Computed values

V<sub>3</sub>Mo<sub>3</sub>Sn<sub>2</sub> intermetallic (space group R32, no. 155) by LAK => cell volume per atom 16 Å³/atom
TaPd<sub>2</sub> intermetallic (space group Immm, no. 71) by optPBE-vdW => cell volume per atom 16 Å³/atom; vs measured: volume 15.36 Å³/atom (diffraction)
MgCd4O5 (space group I-4) by DFT (PBEsol) => cell volume per atom 15 Å³/atom
strontium cadmium copper arsenide SrCdCu<sub>2</sub>As<sub>2</sub> (space group P-3m1, no. 164) by DFT (PBEsol) => cell volume per atom 19 Å³/atom
strontium nitride SrN<sub>6</sub> (space group Fddd, no. 70) by SevenNet-l3i5 (machine-learned potential) => cell volume per atom 16 Å³/atom
TaNbSi3C5 (space group P3m1), at 1.5 GPa by DFT (r2SCAN) => cell volume per atom 12 Å³/atom
La<sub>2</sub>AgAu intermetallic (space group R-3m, no. 166) by DFT (PBEsol) => cell volume per atom 29 Å³/atom
BaCuSn (space group P-6m2) by OFR2 => cell volume per atom 29 Å³/atom
Ir<sub>2</sub>ZnAl intermetallic (space group P4/mmm, no. 123) by r2SCAN-L => cell volume per atom 14 Å³/atom
BaTeBr (space group Immm, no. 71) by optPBE-vdW => cell volume per atom 40 Å³/atom
Hf<sub>2</sub>ZrPt intermetallic (space group P4/mmm, no. 123) by rSCAN => cell volume per atom 20 Å³/atom
lead cadmium tin selenide Pb<sub>2</sub>CdSnSe<sub>4</sub> (space group R3m, no. 160) by SCAN+rVV10 => cell volume per atom 27 Å³/atom
TiAg<sub>2</sub> intermetallic (space group P4/nmm, no. 129) by DFT (PBEsol) => cell volume per atom 17 Å³/atom
Sc<sub>2</sub>AgSn intermetallic (space group Fm-3m, no. 225) by DFT (r2SCAN) => cell volume per atom 21 Å³/atom
TiRhCu<sub>2</sub>Al<sub>8</sub> intermetallic (space group P422, no. 89) by DFT (r2SCAN) => cell volume per atom 15 Å³/atom
Ag<sub>2</sub>Zn<sub>3</sub>Al intermetallic (space group R-3m, no. 166) by r2SCAN+D3(BJ) => cell volume per atom 15 Å³/atom
nickel palladium oxide NiPd<sub>2</sub>O<sub>4</sub> (space group Cmmm, no. 65) by SevenNet-0 (machine-learned potential) => cell volume per atom 11 Å³/atom
SnPbC2Si8 (space group P1) by hybrid DFT (HSE06) => cell volume per atom 18 Å³/atom
scandium silicide Sc<sub>2</sub>Si<sub>3</sub> (space group Imm2, no. 44) by MACE-MPA-0 (machine-learned potential) => cell volume per atom 18 Å³/atom
Cs5AuO2Se (space group P4/mmm) by DFT (LDA) => cell volume per atom 34 Å³/atom
tin lead selenide Sn<sub>4</sub>PbSe<sub>5</sub> (space group I4/m, no. 87), at a pressure of 4 GPa by DFT (r2SCAN) => cell volume per atom 26 Å³/atom
HfO2 (space group P42/nmc), +1.5% biaxial strain in the (110) plane by DFT (PBEsol) => cell volume per atom 11 Å³/atom; vs measured: unstrained HfO2 (P21/c): volume 11.53 Å³/atom (diffraction)
BaTlS6I (space group P-6m2) by r2SCAN+rVV10 => cell volume per atom 31 Å³/atom
vanadium lead iodide VPb<sub>2</sub>I<sub>6</sub> (space group C2/m, no. 12) by rVV10 => cell volume per atom 40 Å³/atom
zirconium hafnium nitride Zr<sub>2</sub>HfN<sub>3</sub> (space group Immm, no. 71) by hybrid DFT (HSE06) => cell volume per atom 12 Å³/atom
rubidium potassium palladium bromide RbKPdBr<sub>4</sub> (space group Pmmm, no. 47), at a pressure of 6 GPa by DFT (LDA) => cell volume per atom 26 Å³/atom
Pd<sub>2</sub>AgAu intermetallic (space group P2/m, no. 10) by HISS => cell volume per atom 16 Å³/atom
glaserite-type Cs<sub>3</sub>NaMo<sub>2</sub>O<sub>8</sub> by DFT (r2SCAN) => cell volume per atom 20 Å³/atom
Zn<sub>5</sub>SSe<sub>3</sub>Te (space group R3m, no. 160) by Stillinger-Weber (force field) => cell volume per atom 24 Å³/atom
InAl<sub>3</sub>PAs<sub>3</sub> (space group Pmm2, no. 25) by GFN1-xTB (tight binding) => cell volume per atom 23 Å³/atom
zirconium hafnium niobium nitride ZrHf<sub>2</sub>NbN<sub>4</sub> (space group P4/mmm, no. 123) by DFT (r2SCAN) => cell volume per atom 12 Å³/atom
CrHfAs2 (space group P-3m1), +1% biaxial strain in the (0001) plane by DFT (r2SCAN) => cell volume per atom 19 Å³/atom